Computed values

MS-B86bl gives Pb6SiO8 in F-43m, #216 an E_form of -1.31 eV atom⁻¹.
AM05 gives MgCN2 in R-3m (+0.75% shear strain between [11-20] and [1-100]) a theoretical smallest direct gap of 4.651 eV.
DFT-LDA predicts that CsLiO in P4/nmm, #129 (remark: without LO-TO splitting) has a highest-frequency Γ mode without LO–TO splitting of 573 1/cm.
DFT (PBEsol) predicts that IrAl2 in Immm has a lowest zone-center optical phonon frequency (negative if imaginary) of 172.6 1/cm.
r2SCAN0 predicts that ZnCd4SeTe4 in Imm2, #44 has a theoretical E_g of 2.37 eV.
DFT (PBEsol) predicts that Cd3MgS3Se in R3m, #160 has an electron band mass of 0.14 mₑ.
vdW-DF3-opt2 gives Ba6AlGaO10 in I-42m, #121 a D(E) averaged from about 0.4 eV below to about 0.4 eV above E_F of 0.937 states/eV per atom.
optB88-vdW predicts that AgCu5 in P4/mmm has a volume of 12.9 Å3/atom.
rev-vdW-DF2 predicts that bcc Li (uniaxial strain ε = -1.2% along [001]) has a volume of 20.1 Å3/atom. Experimentally, unstrained Li (Im-3m) has a volume of 21.61 Å³/atom (293 K, diffraction).
PET-OMat-S (machine-learned potential) predicts that Au2Ni2AsP in P4mm, #99 (remark: without LO-TO splitting) has a highest-frequency Γ mode without LO–TO splitting of 286 1/cm.
r2SCAN+D4 gives In2SSe2 in I41md a one-third of the trace of the high-frequency dielectric tensor of 4.819 and a direction-averaged n(0) of 2.195.
r2SCAN-L gives Mg3HgO4 in P-6m2 a theoretical E_g of 0.17 eV.
DFT-LDA predicts that NaGeO6I in P312 (-3% biaxial strain in the (0001) plane) has a strain energy E_s of 22.36 meV per atom and a ⟨σ_∥⟩ (tension positive) of -9.919 GPa.
SevenNet-0 (machine-learned potential) predicts that VAg2 in P6/mmm, #191 (remark: not the ground state) has a bulk modulus of 123 GPa.
rVV10 gives TlCdF2Cl in P4mm, #99 a lattice parameter along the a axis of 4.454 Å, a lattice parameter c of 5.458 Å, a density of 5.986 g/cm3, an average nearest-neighbor distance ⟨d_NN⟩ of 2.434 Å and an average distance d_avg from Tl to the 4 nearest atoms of 2.854 Å.
PBEsol+DMFT gives ZrRu2In in Fm-3m, #225 a largest screened d-shell local moment in the paramagnetic phase of 0.125 Bohr magnetons, a maximum equal-time d-shell moment of 1.469 Bohr magnetons and a quasiparticle mass renormalisation of 1.156.
PET-MAD-S 1.6 (machine-learned potential) gives Li2ZnGeS4 in I-42m a volume of 19.7 Å3/atom. When Li2ZnGeS4 (Pc) is measured, the volume is 19.84 Å³/atom (296 K, diffraction).
HSE06 hybrid DFT predicts that Mn2SnS4 in Cmmm, #65 (+2.25% shear, axes [010] and [100]) has a theoretical smallest direct gap of 2.075 eV, a largest atomic spin magnetic moment of 4.549 Bohr magnetons, a strain energy E_s of 1.190 meV per atom and a tangential stress of 0.829 GPa.
r2SCAN+SOC gives Cs2K3NaH4F2 in C2, #5 (ε_biax = +0.5% in the (001) plane) a volume of 23.5 Å3/atom.
r2SCAN meta-GGA predicts that Ba2SrSeO6 in R-3, #148 (constrained to the Ba2SrTeO6 lattice) has a theoretical E_g of 2.72 eV.
DFT (PBEsol) gives Si5CGe4 in I-4m2, #119 (remark: without LO-TO splitting) a highest-frequency Γ mode without LO–TO splitting of 516 1/cm.
r2SCAN meta-GGA predicts that BaClBr in R-3m has a volume of 35.7 Å3/atom.
r2SCAN meta-GGA predicts that ordered Hf0.2Zr0.8 in Immm, #71 (remark: doubtful: the cells may differ in a second way, such as a distortion that only some of them made, so their differences needn't come from the stated change) has a lowest zone-center optical phonon frequency (negative if imaginary) of 71.20 1/cm.
vdW-DF3-opt2 predicts that InY2AlN4 in I-4, #82 has a volume of 15.3 Å3/atom.